{"formula": "Ti4NbN5", "sg": "C2/m", "case": "+2% uniaxial strain along [100]", "xc": "LDA (VWN)", "mean density of states in a window of roughly ±0.2 eV centred on EF [states/eV per atom]": 0.437}
{"formula": "alpha-silver orthovanadate", "case": "-1.5% biaxial strain in the (001) plane", "xc": "GGA-PBEsol", "effective mass of electrons [m_0]": 1.22}
{"formula": "Fe3In2", "sg": "R-3m", "xc": "GGA-PBEsol", "magnetic moment per atom [μ_B/atom]": 1.26}
{"formula": "monoclinic Ti₃W₃C₅", "sg": "Cm", "xc": "GGA-PBEsol", "cell volume per atom [Å³/atom]": 10.8}
{"formula": "orthorhombic LuYNi₂In", "sg": "Amm2", "case": "+2% biaxial strain in the (100) plane", "xc": "GGA-PBEsol", "mean density of states in a window of roughly ±0.2 eV centred on EF [states/eV per atom]": 0.544, "strain energy [meV atom⁻¹]": 6.835, "mean in-plane stress σ∥ (positive = tensile) [GPa]": 2.784}
{"formula": "orthorhombic Au₂AgGe", "sg": "Amm2", "xc": "optB86b-vdW", "remark": "doubtful: it includes the strain energy of another functional's geometry", "enthalpy of formation [eV/atom]": 0.05}
{"formula": "monoclinic Pb₂SiSe₄", "sg": "P2₁/c", "case": "-0.75% biaxial strain in the (001) plane", "xc": "r²SCAN", "harmonic average of the effective mass of holes over crystal directions [m_0]": 0.450}
{"formula": "rhombohedral GeSi₄C₅", "sg": "R3m", "xc": "PET-OMat-S (machine-learned potential)", "minimum optical phonon frequency ω_min at the Γ point (imaginary modes negative) [cm⁻¹]": 131.5}
{"formula": "hexagonal Ta₂VN₃", "sg": "P6̄", "xc": "r2SCAN+rVV10", "remark": "doubtful", "mean density of states in a window of roughly ±0.2 eV centred on EF [states/eV per atom]": 0.168}
{"formula": "Mn2SbPb", "sg": "P-6m2", "xc": "PET-OMat-S (machine-learned potential)", "elastic stiffness coefficient c44 [GPa]": 49.88, "Voigt-Reuss-Hill Poisson ratio ν_VRH": 0.267, "longitudinal acoustic velocity (polycrystalline average) [km/s]": 3.341, "transverse elastic wave velocity in the polycrystal [km/s]": 1.885, "Debye temperature from elastic constants [K]": 224.1}
{"formula": "tetragonal lithium calcium germanate", "sg": "I4̄2m", "case": "-1% biaxial strain in the (001) plane", "xc": "GGA-PBEsol", "cell volume per atom [Å³/atom]": 10.7, "lab value": "unstrained Li2CaGeO4 (I-42m): volume = 10.89 Å³/atom (diffraction)"}
{"formula": "beta-tin nitride", "xc": "HSE06@PBE", "computed Eg (direct) [eV]": 1.299, "lab value": "Sn3N4 (γ, spinel, Fd-3m): band gap = 1.55 eV"}
{"formula": "trigonal GeSi₅", "sg": "P3m1", "xc": "GW (G₀W₀@PBE)", "computed Eg (direct) [eV]": 1.984}
{"formula": "HfReS₂Se₂", "case": "free-standing 2D crystal, on the lattice of MoReS2Se2", "xc": "GGA-PBEsol", "mean density of states in a window of roughly ±0.2 eV centred on EF [states/eV per atom]": 0.502}
{"formula": "cubic indium suboxide", "sg": "Pn3̄m", "case": "at 2 GPa", "xc": "r²SCAN", "minimum optical phonon frequency ω_min at the Γ point (imaginary modes negative) [cm⁻¹]": -85.60}
{"formula": "hexagonal Si₃Sb₄", "sg": "P6₃/m", "xc": "GGA-PBEsol", "remark": "doubtful", "mean density of states in a window of roughly ±0.4 eV centred on EF [states/eV per atom]": 0.279}
{"formula": "ZrTi3O8", "sg": "Pm", "case": "+2% uniaxial strain along [100]", "xc": "PET-OMat-S (machine-learned potential)", "cell volume per atom [Å³/atom]": 18.2}
{"formula": "tetragonal Sr₂HfTiO₆", "sg": "I4/m", "xc": "GGA-PBE", "remark": "without LO-TO splitting", "maximum zone-center phonon frequency (no LO-TO splitting) [cm⁻¹]": 796}
{"formula": "rhombohedral Li₄NiHg₂Sn", "sg": "R3m", "case": "-0.8% uniaxial strain along [0001]", "xc": "r²SCAN", "length of lattice vector a [Å]": 4.492, "c-axis lattice parameter [Å]": 22.43, "mass per unit volume [g/cm^3]": 7.708, "average nearest-neighbor distance [Å]": 2.637, "shortest bond length from Li to its first coordination sphere [Å]": 2.496, "longest Li–neighbour distance in the first coordination sphere [Å]": 3.373}
{"formula": "Ge5SiP6", "case": "sheet, +2.4% biaxial strain in its plane", "xc": "GGA-PBE", "effective mass of electrons [m_0]": 0.26}
{"formula": "orthorhombic InGa", "sg": "Aem2", "case": "+2.4% uniaxial strain along [001]", "xc": "GGA-PBE", "cell volume per atom [Å³/atom]": 25.6}
{"formula": "Ca2ZrSnO6", "sg": "P4/mmm", "case": "at 5 GPa", "xc": "PET-MAD-S 1.6+D3(BJ) (machine-learned potential)", "cell volume per atom [Å³/atom]": 13.0}
{"formula": "trigonal Zn₄S₃Te", "sg": "P3m1", "xc": "Stillinger-Weber (force field)", "arithmetic mean of the Voigt and Reuss shear moduli [GPa]": 35.81, "E_Hill [GPa]": 96.66, "elastic stiffness coefficient c11 [GPa]": 188.4, "elastic stiffness coefficient c12 [GPa]": 97.12, "elastic stiffness coefficient c13 [GPa]": 71.64, "elastic stiffness coefficient c33 [GPa]": 131.6}
{"formula": "trigonal CsK₂ScV₂O₈", "sg": "P3̄m1", "xc": "GGA-PBE", "length of lattice vector a [Å]": 5.867, "c-axis lattice parameter [Å]": 7.853, "mass per unit volume [g/cm^3]": 3.447, "average nearest-neighbor distance [Å]": 2.001, "shortest bond length from Cs to its first coordination sphere [Å]": 3.211, "longest Cs–neighbour distance in the first coordination sphere [Å]": 3.416}
{"formula": "MnRh", "sg": "Pm-3m", "xc": "GGA-PBE", "spin polarization near the Fermi level [%]": 80.34, "arithmetic mean of the Voigt and Reuss shear moduli [GPa]": 85.36, "E_Hill [GPa]": 222.1, "elastic stiffness coefficient c11 [GPa]": 266.2, "elastic stiffness coefficient c12 [GPa]": 145.7, "elastic stiffness coefficient c44 [GPa]": 107.7}
{"formula": "monoclinic Ti₅Nb₂N₇", "sg": "C2/m", "case": "+1.5% biaxial strain in the (010) plane", "xc": "GGA-PBE", "longest N–neighbour distance in the first coordination sphere [Å]": 2.212, "perpendicular strain ε⊥ along the (010) normal [%]": -0.991}
{"formula": "tetragonal Tl₂MnGeTe₄", "sg": "I4̄2m", "case": "-2.4% biaxial strain in the (001) plane", "xc": "GGA-PBEsol", "largest atomic spin magnetic moment [μB]": 3.938, "strain energy [meV atom⁻¹]": 4.673, "mean in-plane stress σ∥ (positive = tensile) [GPa]": -1.131}
{"formula": "CsCl-type LuHg", "xc": "GGA-PBEsol", "mass per unit volume [g/cm^3]": 13.44, "average nearest-neighbor distance [Å]": 3.112, "length of lattice vector a [Å]": 3.593, "⟨d⟩ from the Lu site to its 8 NNs [Å]": 3.112, "lab value": "a = 3.607 Å (CsCl type, 298 K)"}
{"formula": "tetragonal BaSrHf₂O₆", "sg": "P4/mmm", "case": "+2% biaxial strain in the (001) plane", "xc": "GGA-PBE", "strain energy [meV atom⁻¹]": 12.00, "mean in-plane stress σ∥ (positive = tensile) [GPa]": 6.607}
{"formula": "orthorhombic TiSi₂O₆", "sg": "C222", "case": "-1.6% uniaxial strain along [010]", "xc": "DFT-LDA", "computed Eg (direct) [eV]": 4.343}
{"formula": "tetragonal Ca₂VO₃F", "sg": "P4/nmm", "xc": "PBE+U", "enthalpy of formation [eV/atom]": -3.17}
{"formula": "tetragonal Ba₂PbSnO₆", "sg": "P4/mmm", "case": "+0.5% uniaxial strain along [110]", "xc": "r2SCAN+D3(BJ)", "remark": "doubtful: the average over energy may be far from the value at the Fermi level itself, and can even change the other way", "mean density of states in a window of roughly ±0.2 eV centred on EF [states/eV per atom]": 0.187}